Computed values

Formula & Symmetry & System & Method & Result & experiment \\
\hline
Co3Pt4Cu5 & P3m1 & +1.5% strain along [11-20], no Poisson relaxation & EAM (force field) & energy relative to the unstrained cell 1.988 meV/atom; uniaxial stress, positive in tension 3.267 GPa & - \\
B-Ta2O5 & - & -1% equibiaxial strain in (100) & evGW@r²SCAN & theoretical smallest direct gap 5.521 eV & unstrained Ta2O5 (Amm2): band gap 4.0 eV (powder, diffuse reflectance) \\